- Cu2Tl2Se3S (C2), at 4 GPa: B1WC (remark: doubtful: the k-mesh, or the interpolation on it, may be too coarse) calculated band gap 0.36 eV
- KSrBi (F-43m): r2SCAN (remark: without LO-TO splitting) highest zone-center phonon frequency 125 cm⁻¹
- La4Ag3Zn (P4/mmm), at 8 GPa: r2SCAN volume 24.4 Å³ per atom
- monoclinic Al5AsSb4 (No. 8): PET-MAD-S 1.6+D3(BJ) (machine-learned potential) volume 27.7 Å³ per atom
- trigonal SrGaAs (No. 156): HSE06 calculated band gap 0.46 eV
- monoclinic Cs2PuBr5Cl (No. 8): PET-OMat-S (machine-learned potential) transverse speed of sound in a polycrystal 0.781 km/s, elastic Debye temperature 76.14 K
- rhombohedral MgSc2GeO6 (No. 146): PBEsol lowest optical phonon at the zone centre (negative if imaginary) 201.5 cm⁻¹, mean electronic relative permittivity 4.342, long-wavelength refractive index (mean over directions) 2.084, birefringence (extraordinary less ordinary index) -0.057
- tetragonal Zr4RuPd (No. 123): rev-vdW-DF2 (remark: doubtful: it includes the strain energy of another functional's geometry) formation energy -0.46 eV per atom
- HfCu2 (P6/mmm), +1.5% biaxial strain in the (0001) plane: SG4 (remark: doubtful) energy relative to the unstrained cell 4.427 meV/atom
- hexagonal Ti2RhPdGa2 (No. 187): PET-OMAD-S (machine-learned potential) elastic constant C44 14.61 GPa, Poisson's ratio (Hill average) 0.389, longitudinal speed of sound in a polycrystal 4.912 km/s, transverse speed of sound in a polycrystal 2.096 km/s, elastic Debye temperature 289.1 K
- Zn4LaCd (P4/mmm): r2SCAN density of states within about 0.2 eV of the Fermi level 0.378 states/eV per atom
- CdHg2ZnS4 (I-42m): r2SCAN hole mass (harmonic mean over directions) 0.222 m_e
- orthorhombic MgScInSi (No. 47): PET-OMat-S (machine-learned potential) volume 19.7 Å³ per atom
- orthorhombic Sc2CoPt3Ag2 (No. 69): r²SCAN+rVV10 (remark: doubtful: the cell and its end members may not have kept one structure) energy of mixing from ScPt2Ag and ScCo2Ag in the P4/mmm structure 18.18 meV/atom
- orthorhombic HfVTi2N4 (No. 25): r²SCAN+D3(BJ)+SOC density of states within about 0.2 eV of the Fermi level 0.531 states/eV per atom
- ScRhGaAl4 (P4/mmm): PET-MAD-S 1.6 (machine-learned potential) formation energy -0.69 eV per atom
- BaCaNi2Ru2Ge4 (C222): PBEsol formation energy -0.49 eV per atom
- monoclinic MgV2O6 (No. 12): PBEsol (remark: doubtful) lattice constant a 9.876 Å, β of the conventional cell 97.97 ° [measured: a = 9.296, b = 3.5, c = 6.741 Å (monoclinic brannerite-type, powder XRD, on the paper's own axes)]
- tetragonal CdZnGeSe4 (No. 82), -2.4% axial strain in the [100] direction: PBEsol (remark: without LO-TO splitting) highest zone-center phonon frequency 278 cm⁻¹
- monoclinic Cu2Ga2SeTe3 (No. 5): r²SCAN+SOC volume 25.9 Å³ per atom
- AgBi3Se6 (P-1): r2SCAN lowest optical phonon at the zone centre (negative if imaginary) 21.98 cm⁻¹
- cubic Rh2CuPb (No. 225): r2SCAN (remark: without LO-TO splitting) highest zone-center phonon frequency 183 cm⁻¹
- triclinic MgZn3CdTe5 (No. 1): PET-OMat-S (machine-learned potential) shear modulus (Hill average) 17.62 GPa, Young's modulus (Hill average) 45.93 GPa, highest zone-centre vibration of the computed cell 242.3 cm⁻¹, energy of mixing from MgZn4Te5 and MgCd4Te5 in the I-4 structure 1.897 meV/atom, Poisson's ratio (Hill average) 0.303, longitudinal speed of sound in a polycrystal 3.507 km/s
- BaLa2Ag (P4mm): LDA (VWN) density of states within about 0.2 eV of the Fermi level 1.343 states/eV per atom, mean Fermi velocity 2.569 10⁵ m/s